Simulation summary

According to HSE06@PBE, a free-standing 2D crystal of ordered In₀.₅Ga₀.₅S₀.₅Se₀.₅ [P6₃mc] (4 layers) has a calculated smallest valence-to-conduction band gap at the same k-point of 1.545 eV.
According to vdW-DF-C09, H₄SnN₂F₂ [C2/m] has a calculated smallest valence-to-conduction band gap at the same k-point of 3.350 eV.
At the DFT-r2SCAN level, 3R-CuLaO₂(112̄0) (5.7 Å film) shows a calculated smallest valence-to-conduction band gap at the same k-point of 1.981 eV.
According to rSCAN, Al₃NPAs(112̄0) [P3m1] (7.3 Å film) has a calculated smallest valence-to-conduction band gap at the same k-point of 1.675 eV.
At the RPBE level, HfSiC₂(112̄0) [R3m] (6.6 Å film) shows a calculated smallest valence-to-conduction band gap at the same k-point of 0.892 eV.
According to HSE06@PBE, silica(010) [Cc] (8.7 Å film) has a calculated smallest valence-to-conduction band gap at the same k-point of 3.662 eV. Experimentally, bulk SiO2 (P42/mnm) has an optical gap of 8.75 eV (single crystal, 290 K, optical absorption threshold).
At the HSE06@PBE level, BaSeS [Cc] shows a calculated smallest valence-to-conduction band gap at the same k-point of 2.056 eV.
At the DFT-PBE level, the (110) surface of Cs3K2Cl5 [P4/mmm] (11.5 Å film) shows a calculated smallest valence-to-conduction band gap at the same k-point of 4.207 eV.
According to DFT-r2SCAN, ordered Ga₀.₄Al₀.₆As(112̄0) [Cm] (8.0 Å film) has a calculated smallest valence-to-conduction band gap at the same k-point of 1.780 eV.
At the LAK level, ordered Hg₀.₅Zn₀.₅S(112̄0) [R3m] (7.9 Å film) shows a calculated smallest valence-to-conduction band gap at the same k-point of 1.922 eV.
According to DFT-PBE, ordered YSc₀.₅Ga₀.₅N₂(112̄0) [R3m] (6.6 Å film) has a calculated smallest valence-to-conduction band gap at the same k-point of 1.374 eV.
According to DFT-r2SCAN, a free-standing 2D crystal of Ge₂Al₂Se₅ [P3̄m1] (1 layer) has a calculated smallest valence-to-conduction band gap at the same k-point of 1.230 eV.
At the DFT (LDA) level, ordered Cd₀.₅Hg₀.₅Se₀.₅Te₀.₅(112̄0) [P3m1] (9.1 Å film) shows a calculated smallest valence-to-conduction band gap at the same k-point of 0.930 eV.
According to DFT-PBE, MoSBr [F-43m] has a calculated smallest valence-to-conduction band gap at the same k-point of 0.782 eV.
According to HSE06@PBE, ordered AlP₀.₅As₀.₅(112̄0) [R3m] (7.9 Å film) has a calculated smallest valence-to-conduction band gap at the same k-point of 2.289 eV.
According to HSE06@PBE, the (100) surface of GaAl4As5 [Imm2] (6.0 Å film) has a calculated smallest valence-to-conduction band gap at the same k-point of 1.140 eV.
According to PBEsol+D3, a free-standing 2D crystal of rhombohedral antimony triiodide (2 layers) has a calculated smallest valence-to-conduction band gap at the same k-point of 2.129 eV. In the lab, bulk SbI3 (R-3) shows a band gap of 2.3 eV.
According to HSE06@PBE, the (010) surface of GeSnO4 [Cmmm] (6.6 Å film) has a calculated smallest valence-to-conduction band gap at the same k-point of 2.735 eV.
According to optB88-vdW, a sheet of Pt3SeS5 [R3] (2 layers) has a calculated smallest valence-to-conduction band gap at the same k-point of 0.735 eV.
According to DFT (LDA), a free-standing 2D crystal of tungsten disulfide [P6₃/mmc] (1 layer) has a calculated smallest valence-to-conduction band gap at the same k-point of 1.903 eV. Experimentally, bulk WS2 (P63/mmc) has a smallest direct gap of 1.98 eV (300 K, A exciton transition energy, exciton binding not added).
According to DFT-PBE, the (100) surface of SnGeSiN4 [P21/m] (14.2 Å film) (remark: doubtful: the gap is so narrow that the bands may be crossed or inverted) has a calculated smallest valence-to-conduction band gap at the same k-point of 0.126 eV.
According to DFT-HSE06, 2H-germanium(0001) (10.0 Å film, hydrogen-capped) has a calculated smallest valence-to-conduction band gap at the same k-point of 0.757 eV.
At the HSE06@PBE level, a (100)-oriented surface of cassiterite (tin dioxide) (11.9 Å film) shows a calculated smallest valence-to-conduction band gap at the same k-point of 3.029 eV. In experiments on bulk SnO2 (P42/mnm), the band gap is 3.6 eV (300 K, optical).
At the HSE06@PBE level, ordered In₀.₆Al₀.₄P₀.₄As₀.₆(010) [Cm] (4.1 Å film) shows a calculated smallest valence-to-conduction band gap at the same k-point of 2.643 eV.
According to DFT-PBE, a slab model of the (110) surface of indium phosphide (about 8 Å thick) has a calculated smallest valence-to-conduction band gap at the same k-point of 1.340 eV.
According to HSE06@PBE, PtCs₂C₂(112̄0) [P3̄m1] (8.6 Å film) has a calculated smallest valence-to-conduction band gap at the same k-point of 1.620 eV.
According to HSEsol, B₃As₂Sb [P3m1] has a calculated smallest valence-to-conduction band gap at the same k-point of 2.282 eV.
According to HSE06@PBE, orthorhombic MgSiN2 [Pna21] has a calculated smallest valence-to-conduction band gap at the same k-point of 5.781 eV. In experiments on MgSiN2 (Pna21), the smallest direct gap is 6.35 eV (film, optical transmittance).
At the BLYP level, a slab model of the (110) surface of PtSnTe₄ (about 11 Å thick ({100} on the underlying cubic axes)) (remark: doubtful: the gap is so narrow that the bands may be crossed or inverted) shows a calculated smallest valence-to-conduction band gap at the same k-point of 0.088 eV.
According to DFT-PBEsol, TaCuS₃(001) [Pnma] (5.8 Å film) has a calculated smallest valence-to-conduction band gap at the same k-point of 0.348 eV. When TaCuS3 (Pnma) is measured, the optical gap is 1.0 eV (roughly, at an unstated temperature, by diffuse reflectance, on a powder).
According to HSE06@PBE, the (010) surface of BaCa2F6 [Immm] (11.7 Å film) has a calculated smallest valence-to-conduction band gap at the same k-point of 7.326 eV.
According to HSE06@PBE, cubic gallium arsenide(110) (4.0 Å film) has a calculated smallest valence-to-conduction band gap at the same k-point of 2.475 eV. As measured, bulk GaAs (zincblende, F-43m) has a band gap of 1.42 eV (298 K).